Calculated properties

At the DFT-PBEsol level, GaAl₃P₂As₂ [Pm] shows a lattice constant a of 6.817 Å, a b of 3.938 Å, a cell parameter along the c axis of 6.820 Å, a ρ_calc of 3.486 g/cm3, a mean nearest-neighbour (NN) spacing of 2.390 Å and a lattice angle β of the conventional cell of 109.4 deg.

According to DFT-PBE, tantalum(V) oxide [Pmm2] has a mh* (harmonic average over directions) of 1.884 m_0.

At the EAM (force field) level, WCo3PtNi3 [P-4m2] (-2% uniaxial strain along [110]) shows an atomic volume of 11.8 A^3/atom.

According to DFT-r2SCAN, ZrSi₃C₂Ge₂ [Pm] has an average nearest-neighbor distance at the 3-coordinate Zr site of 2.239 Å.

At the DFT-PBEsol level, a 2D sheet of H₄MgCdO₄ (+1% biaxial strain in its plane) shows a ΔE vs. the undeformed cell of 0.666 meV atom⁻¹ and an average in-plane stress (tensile positive) of 0.782 N/m.

According to DFT-PBEsol, Ca2SnPBr3 [P4/mmm] (-0.75% uniaxial strain along [100]) has a N(E) within ~0.2 eV of EF of 0.106 states/eV per atom, a ΔE vs. the undeformed cell of 0.494 meV atom⁻¹ and a uniaxial stress σ (positive in tension) of -0.715 GPa.

At the DFT-r2SCAN level, a 2D sheet of GeSSe (+2% biaxial strain in its plane) shows a ΔE vs. the undeformed cell of 8.471 meV atom⁻¹ and an average in-plane stress (tensile positive) of 2.108 N/m.

According to DFT-PBEsol, K₂CdZnP₂ [P6̄m2] (on the lattice of K2CdZnAs2) (remark: doubtful: the k-mesh, or the interpolation on it, may be too coarse) has a VRH shear modulus G of 16.13 GPa, a polycrystalline Young's modulus (Hill) of 39.33 GPa, a second-order elastic constant C11 of 64.21 GPa, a second-order elastic constant C12 of 30.49 GPa, a polycrystalline Poisson's ratio ν (Hill average) of 0.219 and an aggregate compressional wave velocity VP of 3.763 km/s.

According to DFT-PBEsol, Na₄CuPdF₈ [P1̄] (+2.4% biaxial strain in the (001) plane) has a total magnetic moment per atom of 0.07 Bohr magnetons per atom.

At the DFT-r2SCAN level, CuAlCl₂Br₂ [Cm] shows a theoretical band gap of 2.01 eV. In experiments on CuAlCl2Br2 (alloy, P-42c), the optical gap is 4.39 eV (diffuse reflectance onset).

At the MACE-MPA-0 (machine-learned potential) level, AuPb₂Sn₂ [Ccc2] (+1% biaxial strain in the (001) plane) shows an atomic volume of 28.4 A^3/atom.

At the DFT (LDA) level, In₂Ga₃AuBi₆ [P3m1] (on the lattice of In2Ga3AuSb6) shows a mean nearest-neighbour (NN) spacing of 2.647 Å and an average nearest-neighbor distance at the 4-coordinate Bi site of 2.676 Å.

According to MACE-MPA-0 (machine-learned potential), HfPtSiP [P4/nmm] (remark: without LO-TO splitting) has a highest-frequency Γ mode without LO–TO splitting of 246 1/cm.

According to DFT-PBEsol, zinc selenate [P2/c] (on the lattice of ZnWO4) has a theoretical band gap of 0.00 eV.

According to DFT-PBE, Pb2ZrTiO6 [P4/mmm] has a lattice constant a of 5.749 Å, a cell parameter along the c axis of 4.108 Å, a ρ_calc of 7.945 g/cm3 and a mean nearest-neighbour (NN) spacing of 2.174 Å.

According to DFT (LDA), PbCd₄Se₅ [Imm2] has an atomic volume of 29.1 A^3/atom.

According to revTPSS, tungsten triselenide [P4/nmm] (remark: doubtful: it includes the strain energy of another functional's geometry) has a total-energy difference E − E_P4/ncc of 257.3 meV atom⁻¹.

At the GW (G0W0 from PBE) level, ZrPtS₄ [P2/m] shows a theoretical band gap of 1.24 eV.

According to DFT (LDA), CuGe₂SnO₅ [P3m1] (+1.5% uniaxial strain along [1-100], other dimensions held) has a N(E) within ~0.2 eV of EF of 0.293 states/eV per atom.

At the PW91 level, KNaInHg [P4/nmm] (on the lattice of SrNaInHg) shows a N(E) within ~0.2 eV of EF of 0.647 states/eV per atom.

According to HSEsol, WMoS₄ [P6̄m2] has a theoretical band gap of 1.45 eV. Measurements on WMoS4 (alloy, P63/mmc) find a band gap of 1.4 eV (photoluminescence at ambient conditions).

At the PBE0 level, Ti₂N₂O [Cmc2₁] shows a theoretical band gap of 4.01 eV.

According to DFT-PBEsol, NiCrO4 [Cmcm] (+1% uniaxial strain along [100]) has a maximum site-projected spin moment of 1.388 μB, a ΔE vs. the undeformed cell of 0.597 meV atom⁻¹ and a uniaxial stress σ (positive in tension) of 1.778 GPa.

According to PW91, Cu3Au-type Pt₃Sn has an atomic volume of 16.8 A^3/atom. In experiments on Pt3Sn (Pm-3m), the volume is 16.00 Å³/atom (diffraction).

At the DFT (LDA) level, CuAu-I AlGaAs₂ shows a theoretical direct band gap of 1.050 eV.

According to DFT-PBEsol, BaAlBO₃F₂ [P6̄2c] has an atomic volume of 12.0 A^3/atom. Experiment gives BaAlBO3F2 (P63/m) a volume of 12.12 Å³/atom (diffraction).

At the DFT-PBEsol level, NbMo [Cmmm] (-1.5% biaxial strain in the (100) plane) shows a N(E) within ~0.2 eV of EF of 0.597 states/eV per atom, a Fermi-surface average of vF of 8.020 10⁵ m/s, a ΔE vs. the undeformed cell of 10.88 meV atom⁻¹ and an average in-plane normal stress (+ tensile, − compressive) of -6.864 GPa.

According to DFT-PBE, Na2TaNbO6 [R3] (+1.5% uniaxial strain along [0001], other dimensions held) has a ΔE vs. the undeformed cell of 1.646 meV atom⁻¹ and a uniaxial stress σ (positive in tension) of 2.813 GPa.

According to DFT-PBE, Ba2ZnTeO6 [Fm-3m] (+1% biaxial strain in the (001) plane) has an atomic volume of 14.7 A^3/atom.

At the DFT-PBE level, NaGaF4 [I-4m2] (remark: without LO-TO splitting) shows a highest-frequency Γ mode without LO–TO splitting of 587 1/cm.

According to PET-OMat-S+D3(BJ) (machine-learned potential), silver copper selenide [Cmcm] has an atomic volume of 18.6 A^3/atom. In experiments on AgCuSe (Pmmn), the volume is 17.57 Å³/atom (diffraction).

At the DFT-PBE level, InGaS₃ [C2/m] (+1% biaxial strain in the (100) plane) shows a ΔE vs. the undeformed cell of 0.951 meV atom⁻¹ and an average in-plane normal stress (+ tensile, − compressive) of 0.701 GPa.